* β-SrHN: HSE06 (remark: doubtful: it relaxed to a cell whose proportions differ from the given one's by over 8%) volume per atom 14.5 Å³ per atom
* Hf3SiC [Cmcm, orthorhombic]: PBEsol volume per atom 16.1 Å³ per atom
* LiRuO3 [Pnma]: PBEsol volume per atom 9.3 Å³ per atom
* HfZrMo4O16 [Pm, monoclinic]: PBEsol volume per atom 17.9 Å³ per atom
* ReTe2 [P-1]: HSE06+D3 volume per atom 25.3 Å³ per atom
* ZrW2MoSe5S3 [Pm]: rev-vdW-DF2 volume per atom 20.5 Å³ per atom
* Y2Ni3B6 [Cmmm, orthorhombic]: SevenNet-l3i5 (machine-learned potential) volume per atom 10.6 Å³ per atom
* Ir6Rh6Ti3Al [Fmm2, orthorhombic]: PBEsol volume per atom 13.9 Å³ per atom
* In6Ga2Bi [C2/m, monoclinic]: PBEsol volume per atom 24.7 Å³ per atom
* SrNb2O6 [Pbam, orthorhombic]: PBEsol volume per atom 13.2 Å³ per atom [expt.: SrNb2O6 (P21/c): volume 13.18 Å³/atom (diffraction)]
* Mg4CuO5 [I4/m]: MACE-MPA-0 (machine-learned potential) volume per atom 9.6 Å³ per atom
* TiTa2Ge6 [C222]: PBEsol volume per atom 15.7 Å³ per atom
* Pt3In [P6_3/mmc, hexagonal]: PBEsol volume per atom 16.0 Å³ per atom [expt.: Pt3In (Pm-3m): volume 15.86 Å³/atom (diffraction)]
* Cu2Ga6As3PTe4 [Fmm2, orthorhombic]: PET-MAD-S 1.6+D3(BJ) (machine-learned potential) volume per atom 24.3 Å³ per atom
* MgAg3Ga3 [R-3, rhombohedral]: r2SCAN+D3(BJ) volume per atom 18.6 Å³ per atom
* Cu3Au-type NbIr3: r2SCAN volume per atom 14.8 Å³ per atom [expt.: volume 14.72 Å³/atom (diffraction)]